crystal  symmetry  system  functional  remark  magnetic moment per atom [μ_B/atom]  measured
manganese iron nickel oxide Mn3FeNi3O8  No. 12  -  r2SCAN  -  0.10  -
CrVO4  P-421m  -  r2SCAN  -  0.50  -
CrTi6C4Al  No. 187  under biaxial strain of +0.5% in the (0001) plane  PBEsol  -  0.18  -
manganese nickel tin germanide Mn5NiSnGe  No. 38  under uniaxial strain of -1.5% in the [001] direction, other dimensions fixed  r2SCAN  -  1.88  -
cubic SrVO3  -  -  PW91  -  0.00  -
CdCu3SnSiO8  No. 160  under biaxial strain of -3% in the (0001) plane  r2SCAN  -  0.21  -
cobalt ruthenium silicide CoRu3Si4  No. 6  -  LDA  -  0.04  -
MnPSe3  No. 148  -  rSCAN  -  0.00  -
lead iron hafnium oxide PbFe2HfO6  No. 146  -  WC  -  0.00  -
lithium iron tantalum oxide LiFeTaO4  No. 91  -  PBE+U  -  0.00  -
BaCaMn2Bi4  P4mm  -  PBEsol  not the ground state  0.96  -
CaRuO3  Pm-3m  on the lattice of SrRuO3  PBE  -  0.43  -
LiMoP2O8  No. 14  uniaxial strain ∥ [100]: -4.5%  LDA  -  0.08  -
vanadium tin niobium sulfide VSn2NbS8  No. 10  -  LAK  -  0.17  -
molybdenum manganese phosphide MoMnP2  No. 164  with the lattice vectors of CrMnP2  PBE  -  0.32  -
LiNiP2O7  No. 5  -  HSEsol  -  0.09  -
intermetallic Ni2PtPd  No. 123  -  PBE  -  0.55  -
cobalt hafnium silicide Co4Hf4Si7  No. 139  -  PBE  -  0.00  -
cadmium manganese selenide CdMnSe2  No. 122  -  RPBE  -  0.00  -
intermetallic Ni3In  No. 221  -  PBEsol  -  0.17  -
Heusler ZnCo2Ge  -  -  r2SCAN  -  0.22  -
strontium niobium ruthenium oxide Sr2NbRuO6  No. 127  -  RPBE  -  0.12  -
yttrium chromium oxide YCrO4  No. 88  under biaxial strain of -1% in the (001) plane  PBE  -  0.17  -
Mn9Co3O16  P-4m2  -  PBE+U  -  0.07  -
κ-Fe3AlC  Pm-3m  -  r2SCAN  -  1.16  -
cobalt cadmium oxide CoCdO3  No. 148  -  PBEsol  -  0.20  -
Mn2IrNi  C2/m  -  r2SCAN+rVV10  -  0.00  -
tungsten vanadium nitride W4VN5  No. 87  pressurized to 1.5 GPa  PBEsol  doubtful  0.21  -
manganese germanide MnGe  No. 198  -  PBEsol  -  0.95  saturation moment per atom = 1 μB (cubic B20 (FeSi type), ceramic, high-field magnetisation)
Mn2SSe  No. 166  AFM, alternating (0001) planes  r2SCAN  -  0.00  -
intermetallic Fe6PdNi  No. 123  -4.5% (001) biaxial strain, out-of-plane dimension fixed  r2SCAN  -  2.17  -
intermetallic MnFeCoNi  No. 25  uniaxial strain ∥ [100]: -0.8%  PBEsol  -  0.00  unstrained MnFeCoNi (fcc, Fm-3m): saturation moment per atom = 0.19 μB (as-cast, not at 0 K)